Computed values

Calculations on elpasolite ScKCs$_2$Cl$_6$ with LDA yield an average volume per atom of 29.3 Å³ per atom. With GGA-PBEsol, we obtain for isokite (MgCaPO$_4$F) an average volume per atom of 11.4 Å³ per atom. With AM05, we obtain for Sr2STe (R3m) an average volume per atom of 31.7 Å³ per atom. With r²SCAN, we obtain for RhV (Cmmm) an average volume per atom of 13.4 Å³ per atom. In experiments on RhV (P4/mmm), the volume is 13.58 Å³/atom (diffraction). Calculations on ordered Cs$_{1.5}$K$_{0.5}$AuAs$_{0.5}$P$_{0.5}$ (Pm) with GGA-PBEsol yield an average volume per atom of 32.9 Å³ per atom. Calculations on CuZnV$_2$ (P4mm) with PET-MAD-S 1.6 (machine-learned potential) yield an average volume per atom of 13.1 Å³ per atom. With bond-order (force field), we obtain for ordered CdTe$_{0.25}$Se$_{0.75}$ (P$\bar{4}$3m) an average volume per atom of 29.1 Å³ per atom. With HSE06, we obtain for AgTi$_3$ (Pm$\bar{3}$n) (-2% biaxial strain in the (001) plane) an average volume per atom of 16.3 Å³ per atom. Experiment gives unstrained AgTi3 (P4/mmm) a volume of 17.31 Å³/atom (diffraction). Calculations on In$_4$CuNi (P4/mmm) with r2SCAN+rVV10 yield an average volume per atom of 19.8 Å³ per atom. Calculations on antifluorite sodium selenide (Fm$\bar{3}$m) with PET-MAD-S 1.6+D3(BJ) (machine-learned potential) yield an average volume per atom of 25.1 Å³ per atom. When it is measured, the volume is 26.31 Å³/atom (diffraction). Calculations on AuAlSe2O8 (C2/m) with rMS-RPBEl yield an average volume per atom of 16.6 Å³ per atom. Calculations on Zr2GaN (P63/mmc) with r2SCAN+D3(BJ)-ATM yield an average volume per atom of 16.0 Å³ per atom. With AM05, we obtain for TcCsF$_6$ (Fm$\bar{3}$m) an average volume per atom of 29.2 Å³ per atom. Calculations on VBiO5 (C2/c) (+1.5% biaxial strain in the (001) plane) with r²SCAN yield an average volume per atom of 16.1 Å³ per atom. With LDA, we obtain for GaHg$_2$AgTe$_4$ (I$\bar{4}$2m) (+1.2% biaxial strain in the (001) plane) an average volume per atom of 31.8 Å³ per atom. Calculations on AgRhRu$_2$ (Pmmm) with PET-OMAD-S (machine-learned potential) yield an average volume per atom of 14.2 Å³ per atom.